Computed values

rock-salt NbC (Fm-3m), Mo substituting for Nb, 1 in 16 | PET-MAD-S 1.6 (machine-learned potential) | energy of substitution: 1.6 eV
TiMoSeTe3 (P3m1), P substituting for Se, 1 in 4 | rev-vdW-DF2 | N(E) within ~0.4 eV of EF: 0.501 states/eV per atom
ZrNbS2Te2 (#10), ultrathin sheet, thickness of 2 layers | r2SCAN+rVV10 (remark: doubtful: the k-mesh, or the interpolation on it, may be too coarse) | N(E) within ~0.2 eV of EF: 0.557 states/eV per atom
ordered Ga1.5Al0.5O3 (#146), Ge-for-Ga substitution (site 1 of 3), 1 of 12 replaced | r2SCAN+rVV10 | calculated largest Eg near the Fermi energy: 3.572 eV | calculated electronic gap between occupied and empty levels: 0.000 eV [lab value: Ga1.5Al0.5O3 (alloy, monoclinic beta, C2/m): band gap = 5.15 eV (film, XPS energy loss onset)]